DFT results

rev-vdW-DF2 predicts that YCu<sub>3</sub>Ge (space group P4mm, no. 99) has a formation energy from the elements of -0.32 eV/atom.

r2SCAN0 gives ordered Cd<sub>0.75</sub>Hg<sub>0.25</sub>Se (space group R3m, no. 160) a calculated minimum direct band gap of 1.750 eV.

Experiment gives unstrained IrO2 (P42/mnm) a volume of 10.68 Å³/atom (diffraction). HISS gives rutile IrO<sub>2</sub> (uniaxial strain ε = -1% along [100]) a volume of 10.3 Å^3/atom.

DFT-r2SCAN predicts that Cs<sub>2</sub>Ag<sub>3</sub>H<sub>5</sub> (space group C2/m, no. 12) has a crystal density of 5.149 g/cm^3, a mean distance to the closest neighbouring atom of 2.011 Å, a length of lattice vector a of 14.01 Å, a unit-cell edge length b of 3.816 Å, a lattice constant c of 7.922 Å and an angle between the a and c axes of the conventional cell of 115.1 °.

TPSS predicts that HfCrSi2C4 (space group P3m1) (on the lattice of HfMoSi2C4) (remark: doubtful: the gap is so narrow that the bands may be crossed or inverted) has a calculated band-gap energy of 0.03 eV.

DFT-r2SCAN gives Sr3Li2Mg2P4 (space group P-3m1) a volume of 22.7 Å^3/atom.

MACE-MPA-0 (machine-learned potential) predicts that YZrPtPd (space group F-43m, no. 216) has an elastic stiffness coefficient c<sub>11</sub> of 157.7 GPa, an elastic stiffness coefficient c<sub>12</sub> of 107.4 GPa and an elastic stiffness coefficient c<sub>44</sub> of -47.10 GPa.

In the lab, unstrained BaAl2O4 (P63) shows a band gap of 5.8 eV (approximate). HISS gives BaAl<sub>2</sub>O<sub>4</sub> (space group C2, no. 5) (uniaxial strain ε = -3.6% along [001]) a calculated minimum direct band gap of 7.010 eV.

DFT-HSE06 gives NiAs-type NbS (space group P63/mmc) a formation energy from the elements of -1.08 eV/atom.

DFT-PBEsol gives Ti<sub>3</sub>Se (space group R-3c, no. 167) a density of electronic states g(E) within roughly 0.2 eV on either side of the Fermi level of 1.300 states/eV per atom, an elastic stiffness coefficient c<sub>11</sub> of 160.5 GPa, an elastic stiffness coefficient c<sub>12</sub> of 104.7 GPa, an elastic stiffness coefficient c<sub>13</sub> of 89.77 GPa, an elastic stiffness coefficient c<sub>33</sub> of 131.7 GPa and an elastic stiffness coefficient c<sub>44</sub> of 2.71 GPa.

vdW-DF3-opt2 predicts that Rb<sub>2</sub>Ag<sub>2</sub>SeTe (space group P-6m2, no. 187) ((10-10) biaxial strain, ε<sub>∥</sub> = -3%, ε<sub>⊥</sub> = 0) has an E<sub>strain</sub> of 12.18 meV atom⁻¹ and a mean in-plane normal stress in the tension-positive convention of -2.199 GPa.

PET-OMat-S (machine-learned potential) gives ScGaAl2N4 (space group Cmmm) (at 12 GPa) a volume of 9.2 Å^3/atom.